Computed values

crystal & symmetry & system & functional & remark & volume [Å³ per atom] & observed \\
\hline
CuHgLiS$_4$Si & I$\bar{4}$ & - & r²SCAN & - & 20 & - \\
ordered SrRu$_2$Si$_{0.5}$Ge$_{1.5}$ & Amm2 & - & PET-OMat-S (machine-learned potential) & - & 19 & - \\
Ag$_2$Cu$_3$Zn & P4/mmm & - & r²SCAN & - & 14 & - \\
ditantalum silicide (Ta$_2$Si) & I4/mcm & (001) biaxial strain, ε = -3% & r²SCAN & - & 16 & - \\
SrBaSeTe & R3m & - & PBEsol & - & 36 & - \\
GeSi$_4$Sn & P3m1 & at 4 GPa & PET-OMAD-S (machine-learned potential) & - & 21 & - \\
Ge$_2$HfIr & P4/nmm & - & PBEsol & - & 17 & - \\
ordered Mg$_{0.4}$Zn$_{0.6}$S$_{0.2}$Se$_{0.8}$ & R3m & (10$\bar{1}$0) biaxial strain, ε = +1.6% & PBE0 & - & 24 & - \\
2H-tantalum(IV) selenide & P6$_3$/mmc & uniaxial strain ε = -1.6% along [1$\bar{1}$00] & HSE06+D3(BJ) & - & 20 & unstrained TaSe2 (P63/mmc): volume = 21.58 Å³/atom (diffraction) \\
BaMg$_2$O$_3$ & Immm & at 8 GPa & PBEsol & - & 12 & - \\
F$_6$PdPt & R$\bar{3}$ & uniaxial strain ε = +0.5% along [0001] & HSE06 & doubtful: it relaxed to a cell whose proportions differ from the given one's by over 8% & 15 & unstrained F6PdPt (R-3): volume = 13.11 Å³/atom (diffraction) \\
CdLi$_4$N$_2$ & R$\bar{3}$m & - & PET-OMat-S (machine-learned potential) & - & 11 & - \\
Ca$_2$NPSr & P4/mmm & - & mBEEF & - & 23 & - \\
SrMgCu2Si2 & P-3m1 & - & LDA & - & 17 & - \\
Sr2Ru4Si3Ge & Amm2 & at 7.5 GPa & r²SCAN & - & 17 & - \\
GaMgSrZn$_2$ & I4mm & - & r²SCAN & - & 22 & - \\
Co$_2$MnPd & P4mm & at 6 GPa & PET-OMat-S (machine-learned potential) & - & 12 & - \\
LiNa$_2$S$_4$Ta & P$\bar{4}$2m & uniaxial strain ε = +2% along [100] & PET-OMat-S+D3(BJ) (machine-learned potential) & - & 35 & - \\
CoPtNi2GeSi & P4mm & - & r²SCAN & - & 12 & - \\
LaRu$_2$Sn$_2$Sr & P4mm & - & r²SCAN & - & 26 & - \\
Fe$_2$Hf$_3$Ni & P4/mmm & - & vdW-DF2 & - & 17 & - \\
GeHfO$_8$Sn$_2$ & Cmm2 & - & PBEsol & - & 12 & - \\
Br$_2$CsI$_4$In$_2$Y & P1 & - & LDA & - & 41 & - \\
Se$_2$TlY & P6$_3$/mmc & - & PET-OMAD-S (machine-learned potential) & - & 28 & - \\
scheelite calcium wolframate & - & - & PET-OMat-S (machine-learned potential) & - & 14 & volume = 13.03 Å³/atom (diffraction) \\
disilver sulfide (Ag$_2$S) & P2$_1$2$_1$2$_1$ & - & r2SCAN+D3(BJ)-ATM & - & 18 & Ag2S (P21/c): volume = 18.95 Å³/atom (diffraction) \\
CuMgPtTi & F$\bar{4}$3m & - & HSE12s & - & 15 & - \\
CoRuSi$_2$Zr & I$\bar{4}$m2 & - & LAK & - & 15 & - \\
Ca2Pt3Cu & R-3m & - & LDA & - & 17 & - \\
monoclinic aluminum orthoniobate & C2/m & - & r²SCAN & - & 12 & - \\
ordered Ga$_2$SnTe$_{0.5}$S$_{0.5}$ & I$\bar{4}$ & - & OFR2 & - & 27 & - \\
Ag$_3$NaSe$_4$Zr & P$\bar{4}$3m & - & LDA & - & 26 & - \\